Compound  Space group  System  Method  Remark  Result  observed
RhCuPt3  I4mm  -  DFT (PBEsol)  -  volume 14.2 Å³/atom  -
CrTa4NbGe6  P2/m  -  MS1  -  total magnetic moment per atom 0.23 μ_B/atom  -
H4GeNCl3  R3  -  DFT-LDA  doubtful: it relaxed to a cell whose proportions differ from the given one's by over 8%  formation energy per atom -0.89 eV atom⁻¹  -
Li4H16As3PC4O12  P1  -  HSE06+D3  -  calculated minimum direct band gap 6.647 eV  -
C5H5Cl3Ti  P21/m  at 2 GPa  HSE06+D3(BJ)  doubtful  me* 3.30 m_e  -
In3Ag2Co2Sb3  P3m1  at 2 GPa  HSE06 hybrid DFT  -  calculated VBM–CBM gap 0.00 eV  -
Ti2Ag5  R-3m  -  DFT (PBEsol)  -  density of states within about 0.2 eV of the Fermi energy 0.589 states/eV per atom  -
MoCu2  I4/mmm  -  HSEsol  -  volume 12.6 Å³/atom  -
MgZn3Se2Te2  Cmmm  -  optB88-vdW  -  density of states within about 0.2 eV of the Fermi energy 0.314 states/eV per atom  -
Sr3Ga2As4  C2/c  biaxial ε∥ = -0.8%, (100) plane  r2SCAN meta-GGA  -  me* 0.33 m_e  -
Lu4PAsSb2  P2/m  -  PET-OMAD-S (machine-learned potential)  -  lowest ω_opt(Γ) (< 0 if imaginary) 32.15 cm⁻¹  -
C2H12Ga2N2  P21/c  at 4 GPa  PET-OMat-S+D3(BJ) (machine-learned potential)  without LO-TO splitting  highest Γ-point phonon frequency 3297 cm⁻¹  -
D022 VNi3  -  -  r2SCAN meta-GGA  -  unit cell dimension a 3.492 angstrom; lattice parameter c 7.137 angstrom; ρ 8.662 g cm⁻³; avg. NN distance rNN 2.469 angstrom  a = 3.542, c = 7.173 Å (D022)
TiPdGe  Pnma  -  r2SCAN meta-GGA  -  unit cell dimension a 6.401 angstrom; cell parameter along the b axis 3.846 angstrom; lattice parameter c 7.555 angstrom; ρ 8.105 g cm⁻³; avg. NN distance rNN 2.524 angstrom; minimum first-shell distance around Ti 2.656 angstrom  a = 6.371, b = 3.857, c = 7.537 Å (X-ray diffraction, on the paper's own axes)
CaPb2Te3  Immm  -  DFT (PBEsol)  -  calculated VBM–CBM gap 1.05 eV  -
Ir2RhAl4  R-3m  -  DFT (PBEsol)  -  elastic stiffness coefficient c33 289.5 GPa; elastic stiffness coefficient c44 67.79 GPa; Poisson's ratio (Voigt–Reuss–Hill average) 0.313; longitudinal wave velocity of the polycrystalline aggregate 5.561 km s⁻¹; isotropic aggregate VS 2.904 km s⁻¹; Debye temperature (elastic) 395.0 K  -
NbMn2Fe  P4/mmm  -  rVV10  -  total magnetic moment per atom 0.97 μ_B/atom  -
TiCu2Ga5  I4/mmm  -  r2SCAN meta-GGA  -  volume 14.3 Å³/atom  -
CaInBr6  Fm-3m  -  DFT (PBEsol)  -  formation energy per atom -1.11 eV atom⁻¹  -
Pb3CdSnS5  R3m  -  MACE-MPA-0 (machine-learned potential)  -  lowest ω_opt(Γ) (< 0 if imaginary) 28.29 cm⁻¹  -
SrLa2Se2F4  I4/mmm  at the lattice parameters of SrLa2S2F4  SevenNet-0+D3(BJ) (machine-learned potential)  -  Hill-averaged shear modulus GH 40.74 GPa; polycrystalline Young's modulus (Hill) 107.0 GPa; elastic stiffness coefficient c11 148.3 GPa; elastic stiffness coefficient c12 59.01 GPa; elastic stiffness coefficient c13 77.09 GPa; elastic stiffness coefficient c33 139.9 GPa  -
Cu2ZnGeSTe3  Cm  biaxial ε∥ = +1.2%, (001) plane  r2SCAN meta-GGA  -  density of states within about 0.2 eV of the Fermi energy 0.039 states/eV per atom; ΔE vs. the undeformed cell 1.557 meV per atom; average in-plane normal stress (+ tensile, − compressive) 0.867 GPa  -
Mn2Mg5Ga  Pbam  -  r²SCAN+rVV10  -  density of states within about 0.4 eV of the Fermi energy 0.471 states/eV per atom; spin polarization near the Fermi level -29.85 %; largest local magnetic moment (spin contribution) 4.148 μB  -
CaGaAsO  P63mc  -  HISS  -  calculated minimum direct band gap 3.049 eV; harmonic average of the effective mass of holes over crystal directions 0.240 m_e; Hill-averaged shear modulus GH 41.31 GPa; polycrystalline Young's modulus (Hill) 103.8 GPa; elastic stiffness coefficient c11 154.8 GPa; elastic stiffness coefficient c12 51.26 GPa  -
Sc2MnMoO6  R3  -  DFT (PBEsol)  doubtful  total magnetic moment per atom 0.30 μ_B/atom  -
IrRh2Co2Pt3  Fmmm  -  MACE-MPA-0 (machine-learned potential)  -  volume 14.1 Å³/atom  -
CoSc2O  R-3m  -  r2SCAN meta-GGA  -  elastic stiffness coefficient c13 84.75 GPa; elastic stiffness coefficient c33 260.3 GPa; elastic stiffness coefficient c44 60.17 GPa; Poisson's ratio (Voigt–Reuss–Hill average) 0.302; longitudinal wave velocity of the polycrystalline aggregate 6.624 km s⁻¹; isotropic aggregate VS 3.530 km s⁻¹  -
AgTlCoCl4  I-4  parallel (FM) spin order  PBEsol+U  -  calculated VBM–CBM gap 2.00 eV  -
Al7N2P2As3  Cm  -  HSE06 hybrid DFT  -  ρ 3.364 g cm⁻³; avg. NN distance rNN 2.178 angstrom; unit cell dimension a 12.20 angstrom; cell parameter along the b axis 3.711 angstrom; lattice parameter c 11.01 angstrom; conventional unit-cell parameter β 94.18 deg  -
ZnInPSe  R3m  -  DFT (PBEsol)  -  harmonic average of the effective mass of holes over crystal directions 0.163 m_e  -
Mg2Hg3SeTe4  Immm  -  r2SCAN meta-GGA  -  ρ 7.721 g cm⁻³; avg. NN distance rNN 2.918 angstrom; unit cell dimension a 4.150 angstrom; cell parameter along the b axis 5.998 angstrom; lattice parameter c 21.42 angstrom; Mg-site bond length averaged over the 6 nearest neighbours 2.936 angstrom  -
Ru21B6Sn2  Fm-3m  -  MACE-MPA-0 (machine-learned potential)  -  volume 12.7 Å³/atom  -